- rhombohedral BiFeO3 (R3c): SevenNet-l3i5 (machine-learned potential) mean atomic volume 12.9 Å^3/atom; vs expt.: volume = 12.36 Å³/atom (296 K, diffraction)
- CdSnO3 (Cm), +2% biaxial strain in the (100) plane, other dimensions held: HSE06@PBE computed energy gap 1.64 eV; vs expt.: unstrained CdSnO3 (perovskite): band gap = 3.0 eV
- MnFeNi2 (Imm2), ε_biax = +1.5% in the (001) plane, all other strains zero: PBEsol magnetization M 0.00 μB per atom
- ScSbO3 (R-3): MACE-MPA-0 (machine-learned potential) (remark: doubtful: it relaxed to a cell whose proportions differ from the given one's by over 8%; without LO-TO splitting) highest-frequency Γ mode without LO–TO splitting 701 cm^-1
- Y2In3Al2N7 (R3m): PBEsol density ρ 6.738 g/cm³, mean nearest-neighbour (NN) spacing 2.262 Å, unit cell dimension a 3.243 Å, c 54.73 Å, average distance from the In site to its 6 nearest neighbors 2.317 Å
- KBiPb2O6 (I-42m): LDA+U mean atomic volume 14.2 Å^3/atom
- WMoO6 (P4mm): WC (remark: doubtful: the gap is so narrow that the bands may be crossed or inverted) computed energy gap 0.05 eV
- K2PdCl4 (potassium tetrachloropalladate) (P4/mmm), ε_biax = +3.6% in the (100) plane, all other strains zero: PBEsol strain energy per atom 6.393 meV atom⁻¹, ⟨σ∥⟩ (tension positive) 1.024 GPa
- CoGa3 (P4_2/mnm): PBE density of states N(E) averaged over approximately EF ± 0.4 eV 0.389 states/eV per atom
- TlAu3O2 (P-3m1): PBE c44 0.57 GPa
- Cs2SiSe3 (C2/m): PBEsol mean atomic volume 36.1 Å^3/atom
- GeBiSbS4 (I-4m2): MACE-MPA-0 (machine-learned potential) mean atomic volume 24.1 Å^3/atom